At the SCAN level, KB₂AsO₆ [R3̄] shows a conduction-band effective mass of 1.02 m₀.
According to r2SCAN+D3(BJ), WSeTe [Cm] has an average volume per atom of 23.6 A^3/atom.
At the rVV10 level, Fe₃SnS₂ [P6₃/mmc] shows a mass density of 5.448 g/cm³, a ⟨d_NN⟩ of 2.388 Å, an a-axis lattice constant of 4.181 Å, a cell length c of 14.11 Å and an avg. NN distance at the S site (4 neighbors) of 2.486 Å.
According to TPSS, BaPtO₃ (barium platinate) [P6₃/mmc] (remark: doubtful) has a hole effective mass m_h* harmonically averaged over directions of 2.045 m₀.
At the HSE06 level, BaOsF₆ [R3̄] shows an average volume per atom of 15.1 A^3/atom.
At the PET-MAD-S 1.6 (machine-learned potential) level, Sr₂SH₂ [I4/mmm] shows an E_form of -1.31 eV/atom.
At the r2SCAN level, Cs₂AuP [Cmcm] shows a conduction-band effective mass of 0.41 m₀.
According to LDA, β-beryllium oxide has a wavenumber of the lowest-lying optical phonon at the Brillouin zone centre (negative if imaginary) of 180.8 cm-1, an average high-frequency dielectric constant of 3.014, an orientationally averaged refractive index in the long-wavelength limit of 1.736 and an extraordinary minus ordinary refractive index of -0.014. Experiment gives BeO (P63mc) an electronic permittivity of 2.9 (square of refractive index). Experiment gives BeO (bromellite, P63mc) a size of the birefringence of 0.015 (at 589 nm). Experiment gives BeO (phase not stated) a refractive index of 1.73 (at 589 nm, single value).
At the r2SCAN level, InGa₂Al₃As₆ [P3m1] (+1.6% uniaxial strain along [11-20]) shows a hole effective mass m_h* harmonically averaged over directions of 0.259 m₀, a ΔE vs. the undeformed cell of 1.994 meV per atom and a uniaxial stress (tension positive) of 1.713 GPa.
According to r2SCAN, SrAuO₂ [P4/mmm] has an average volume per atom of 15.2 A^3/atom.
According to HSE06, Pb₂CdSnSe₂S₂ [Pm] (+1.6% biaxial strain in the (100) plane) has a computed minimum direct energy gap of 0.372 eV.
According to PBEsol, W2IrPtNi2 [P4mm] (on the lattice of W2CoPtNi2) (remark: doubtful) has an average DOS within approximately ±0.2 eV of the Fermi level of 0.927 states/eV per atom.
According to LDA, Co₂Pt₂PdNi [P4mm] (-1.5% biaxial strain in the (001) plane) has an average DOS within approximately ±0.2 eV of the Fermi level of 1.124 states/eV per atom, a near-E_F spin polarization of -50.69 % and a maximum local spin moment of 1.835 μ_B.
At the r2SCAN+D4 level, C₆Al₂Cl₁₀N₂S₄ [P1̄] (-1% uniaxial strain along [001]) (remark: doubtful) shows a conduction-band effective mass of 2.11 m₀.
According to r2SCAN, In2Se [Pnnm] (at 2 GPa) has a largest Se–ligand distance in the first coordination shell of 3.134 Å and a volume change of -5.504 %.
At the r2SCAN level, In₈Al₂P₈BiSb [Pm] shows a minimum first-shell distance around Bi of 2.661 Å and a largest Bi–ligand distance in the first coordination shell of 2.879 Å.
According to PET-OMat-S (machine-learned potential), Ba₂LiAg₃Al₄ [P4̄m2] (remark: without LO-TO splitting) has an ω_max(Γ) of 359 cm-1.
At the r2SCAN+D3(BJ) level, Ta₂Te₈ICl [C2] shows a conduction-band effective mass of 0.83 m₀.
According to r2SCAN, PtNi3Ge4 [Pm] (+4.5% uniaxial strain along [010]) has an average volume per atom of 14.3 A^3/atom.
According to HSE06+D3, AsCl₃ (arsenic trichloride) [R3̄] (at 8 GPa) (remark: without LO-TO splitting) has an ω_max(Γ) of 400 cm-1.
At the r2SCAN+D3(BJ) level, C₁₀H₂I₂O₂S₂ [P2₁/c] (at 6 GPa) shows an a-axis lattice constant of 3.603 Å, a cell length b of 6.523 Å, a cell length c of 19.77 Å, a mass density of 3.403 g/cm³, a ⟨d_NN⟩ of 1.389 Å and a minimum first-shell distance around O of 1.229 Å. Experimentally, C10H2I2O2S2 (P21/c) has a = 4.168, b = 6.676 Å (single crystal, 93.1 K, single-crystal X-ray diffraction, on the paper's own axes).
At the r2SCAN level, Ir₂CuAl₄ [R3̄m] shows a mass density of 9.029 g/cm³, a ⟨d_NN⟩ of 2.503 Å, an a-axis lattice constant of 4.212 Å, a cell length c of 19.97 Å and an avg. NN distance at the Ir site (11 neighbors) of 2.651 Å.
According to HSE06, Cs₂Ag₂HfS₄ [C222] has a conduction-band effective mass of 0.36 m₀.
According to PBEsol, Y4LuP5 [I4/m] (+3% biaxial strain in the (001) plane, other dimensions held) has a R at 589 nm of 37.91 %, a refractive index n (λ = 589 nm) of 3.225, an extinction coefficient κ (λ = 589 nm) of 1.711, a refractive index n (λ = 193 nm) of 1.614 and an extinction coefficient κ (λ = 193 nm) of 2.288.